{"compound": "AgCuFr2O4", "space_group": "Amm2, No. 38", "system": "+3% uniaxial strain along [100]", "method": "HSE06", "calculated smallest direct gap [eV]": 3.008, "elastic strain energy [meV atom⁻¹]": 9.364, "uniaxial normal stress (compression negative) [GPa]": 4.066}
{"compound": "AlSe", "space_group": "R3m, No. 160", "method": "HSE06+D3(BJ)", "calculated smallest direct gap [eV]": 2.977}
{"compound": "Cl6RbSn2Tl", "space_group": "R3, No. 146", "system": "on the lattice of RbTlPb2Cl6", "method": "mTASK", "calculated smallest direct gap [eV]": 3.312}
{"compound": "MgSe3Zn2", "space_group": "P-3m1, No. 164", "method": "HSE06", "calculated smallest direct gap [eV]": 1.356}
{"compound": "Ca2N2S", "space_group": "C2/c, No. 15", "method": "HSE06", "remark": "doubtful", "calculated smallest direct gap [eV]": 0.531}
{"compound": "Ga4S5Se3", "space_group": "P1, No. 1", "system": "-1.2% biaxial strain in the (001) plane", "method": "DD-RSH-CAM", "calculated smallest direct gap [eV]": 2.236}
{"compound": "MgTlO6I", "space_group": "P312", "system": "at 8 GPa", "method": "r2SCAN", "calculated smallest direct gap [eV]": 1.631}
{"compound": "Cu2S4SiZn", "space_group": "Pc, No. 7", "system": "+2.4% biaxial strain in the (100) plane", "method": "HSE06", "calculated smallest direct gap [eV]": 2.874, "experiment": "unstrained Cu2S4SiZn (wurtz-stannite, Pmn21): smallest direct gap = 3.48 eV (single crystal, E parallel to c, extrapolated to 0 K, piezoreflectance)"}
{"compound": "GeBi2Te4", "space_group": "R-3m", "system": "-1.2% uniaxial strain along [1-100]", "method": "rVV10", "calculated smallest direct gap [eV]": 0.515, "experiment": "unstrained GeBi2Te4 (R-3m): band gap = 0.2 eV"}
{"compound": "LaSc2InN4", "space_group": "Pmmm", "method": "HSEsol", "calculated smallest direct gap [eV]": 1.251}
{"compound": "MgMoN2", "space_group": "P6_3/mmc, No. 194", "method": "HSE06", "calculated smallest direct gap [eV]": 2.444}
{"compound": "GeMgO8P2", "space_group": "C2/m, No. 12", "system": "+2% uniaxial strain along [001]", "method": "B3PW91", "calculated smallest direct gap [eV]": 5.908}
{"compound": "AuCuI4RbTl", "space_group": "C2, No. 5", "system": "+1% uniaxial strain along [100], other dimensions held", "method": "r2SCAN+D3(BJ)", "calculated smallest direct gap [eV]": 2.613}
{"compound": "MgPb4Se5", "space_group": "R-3m, No. 166", "method": "HSE12", "calculated smallest direct gap [eV]": 1.011}
{"compound": "CsNbO3", "space_group": "P4mm, No. 99", "method": "TPSSh", "calculated smallest direct gap [eV]": 3.550}
{"compound": "Ag3GaIn2Te6", "space_group": "C2, No. 5", "method": "r2SCAN-L", "remark": "doubtful: the gap is so narrow that the bands may be crossed or inverted", "calculated smallest direct gap [eV]": 0.130}